Computed values

vdW-DF3-opt2 run on Ag1 Cl6 Cs2 Ir1 [Fm3̄m] finished: average volume per atom = 26 Å3/atom
DFT (PBEsol) run on C1 Ge2 Si1 [P4̄m2], +1.5% uniaxial strain along [110] finished: average volume per atom = 16 Å3/atom
DFT (PBEsol) run on Al1 Rh3 [P4/mbm] finished: average volume per atom = 14 Å3/atom
r2SCAN+rVV10 run on Al4 Ni1 Pt1 [P4/mmm] finished: average volume per atom = 16 Å3/atom
MS1 run on As2 Ba1 Ca1 Li2 [P3̄m1] finished: average volume per atom = 24 Å3/atom
DFT (PBEsol) run on F7 K1 Y2 [Cmmm] finished: average volume per atom = 17 Å3/atom
rev-vdW-DF2 run on β-molybdenum monoboride [Cmcm] finished: average volume per atom = 10 Å3/atom [experiment: MoB (I41/amd): volume = 10.23 Å³/atom (diffraction)]
PBEsol0 run on Al1 As4 In4 P1 [R3m] finished: average volume per atom = 26 Å3/atom